Within r2SCANh, In₂Al₃As₂Sb₃ (space group R3m) (-3% biaxial strain in the (0001) plane) is found to have a calculated smallest direct gap of 1.156 eV.

Within HSE12, Sr₂LaTaO₆ (space group C2/m) is found to have a calculated smallest direct gap of 5.887 eV.

NaLiCdO₂ (space group C2/m) (+2.25% biaxial strain in the (001) plane) was studied in HSE06, where its calculated smallest direct gap equals 2.397 eV, its energy relative to the unstrained cell equals 5.185 meV/atom and its mean in-plane stress, positive in tension equals 2.753 GPa.

Within B3LYP, ZrSn2C3 (space group Imm2) is found to have a calculated smallest direct gap of 2.508 eV.

SnSi₇ (space group Cm) was studied in TASK, where its calculated smallest direct gap equals 1.051 eV.

MgTiRhIn (space group F-43m) (on the lattice of MgTiRhAl) was studied in GW (G0W0 from r2SCAN), where its calculated smallest direct gap equals 1.590 eV.

WMo2Se2Te4 (space group P-6m2) (-3% biaxial strain in the (0001) plane) was studied in HSE06, where its calculated smallest direct gap equals 1.337 eV.

BaPdTe (space group F-43m) was studied in r2SCAN0, where its calculated smallest direct gap equals 2.404 eV.

When BaMgF4 (Cmc21) is measured, the optical gap is 9.5 eV (absorption onset from transmission and excitation spectra). BaMgF₄ (barium magnesium fluoride) (space group Cmcm) was studied in HSE06, where its calculated smallest direct gap equals 9.411 eV.

Experiment gives unstrained PtS (tetragonal, B17, P42/mmc) an optical gap of 0.8 eV (polycrystal). PtS (space group P42/mmc) (-0.5% uniaxial strain along [100]) was studied in HSE06, where its calculated smallest direct gap equals 1.795 eV, its energy relative to the unstrained cell equals 0.248 meV/atom and its uniaxial stress, positive in tension equals -0.852 GPa.

Sc₃GaAl₂N₆ (space group P-3m1) was studied in SCAN0, where its calculated smallest direct gap equals 4.232 eV.

Sr2LuAsO6 (space group C2/m) was studied in HSE06, where its calculated smallest direct gap equals 5.577 eV.

BaMg₂P₂ (space group Fddd) was studied in LC-ωPBE, where its calculated smallest direct gap equals 5.884 eV.

Within HSE06, MgZnGe₂As₄ (space group I-4) (on the lattice of MgZnSi2As4) is found to have a calculated smallest direct gap of 1.387 eV.

Within LDA, Hf₃ZrO₈ (space group P-4m2) (-0.75% biaxial strain in the (100) plane) is found to have a calculated smallest direct gap of 4.215 eV.

Within HSE06+D3, Zr₂PtS₆ (space group P-3m1) (+3% uniaxial strain along [1-100]) is found to have a calculated smallest direct gap of 1.962 eV, an energy relative to the unstrained cell of 8.582 meV/atom and a uniaxial stress, positive in tension of 4.373 GPa.

Mg₂Al₂Te₄Se (space group P-3m1) (+1% uniaxial strain along [1-100]) was studied in HSE06+D3, where its calculated smallest direct gap equals 1.690 eV.

Experimentally, unstrained HfO2 (monoclinic, P21/c) has a smallest direct gap of 5.61 eV (powder, 300 K, diffuse reflectance). HfO₂ (hafnium oxide) (space group Pca2₁) (-2% uniaxial strain along [010]) was studied in DD-RSH-CAM, where its calculated smallest direct gap equals 7.215 eV.

In the lab, unstrained SnS (alpha-SnS, orthorhombic Pnma) shows a smallest direct gap of 1.3 eV (single crystal, 300 K, spectroscopic ellipsometry). Within PBEsol, alpha-tin monosulfide (space group Pnma) (-2.25% biaxial strain in the (001) plane) (remark: doubtful: it relaxed to a cell whose proportions differ from the given one's by over 8%) is found to have a calculated smallest direct gap of 0.584 eV.

Within HSE06+D3(BJ), InAlSe3 (space group C2/m) is found to have a calculated smallest direct gap of 1.691 eV, a shear modulus (Hill average) of 10.78 GPa, a Young's modulus (Hill average) of 29.22 GPa and a Poisson's ratio (Hill average) of 0.355.

GaVO₄ (gallium vanadate) (space group I4₁/amd) (on the lattice of ScVO4) was studied in evGW@r2SCAN, where its calculated smallest direct gap equals 4.784 eV.

Within PBEsol, LaSeO₃F (space group P-1) (-1.5% uniaxial strain along [001]) is found to have a calculated smallest direct gap of 4.203 eV.

Within HSE06, CaTe (calcium telluride) (space group P6₃/mmc) is found to have a calculated smallest direct gap of 2.879 eV.

MgV₂O₆ (magnesium metavanadate) (space group C2/m) (-3.6% uniaxial strain along [100]) was studied in mTASK (remark: doubtful: a label or description may not fit the structure that was computed), where its calculated smallest direct gap equals 3.658 eV.

Within MS1, SrMg2Ti2O7 (space group Imm2) (at 8 GPa) is found to have a calculated smallest direct gap of 2.829 eV.

Within r2SCANh, InGa₂AlAs₄ (space group Pmm2) (+1.6% biaxial strain in the (001) plane, other dimensions held) is found to have a calculated smallest direct gap of 1.151 eV.

In₂Al₂AsBi₃ (space group P3m1) was studied in LC-ωPBE, where its calculated smallest direct gap equals 3.800 eV.

Li₂GeSe₂Te (space group Imm2) was studied in PBEsol, where its calculated smallest direct gap equals 1.168 eV.

Within revPBE0, Mg₂SnGeP₄ (space group I-4) is found to have a calculated smallest direct gap of 2.990 eV.

When unstrained InSe (rhombohedral, R3m) is measured, the smallest direct gap is 1.35 eV. Within DSH, InSe (indium monoselenide) (space group C2/m) (+1.5% biaxial strain in the (100) plane, other dimensions held) is found to have a calculated smallest direct gap of 2.317 eV.

Within HISS, BaSrCdB2O6 (space group Cm) is found to have a calculated smallest direct gap of 5.901 eV.

Within HISS, Tc₂As₃P₅ (space group P1) (on the lattice of Mn2As3P5) is found to have a calculated smallest direct gap of 1.435 eV.